DFT results

With DFT-LDA, we obtain for orthorhombic BiCuSeCl₂ (Pnma) (compare: mixture) a computed band gap in LDA of 0.85 eV. Experimentally, it has a band gap of 1.33 eV (powder, 300 K, diffuse reflectance). Calculations on tetragonal GaSbO₄ (I4₁md) with r2SCANh yield a net magnetic moment of 0.00 μB/atom. Calculations on Mg7Al2O10 (C2/m) with r2SCANh yield a computed band gap of 5.62 eV. With r²SCAN, we obtain for monoclinic ThTaO₄Cl (P2₁/m) a formation energy of -3.34 eV/atom.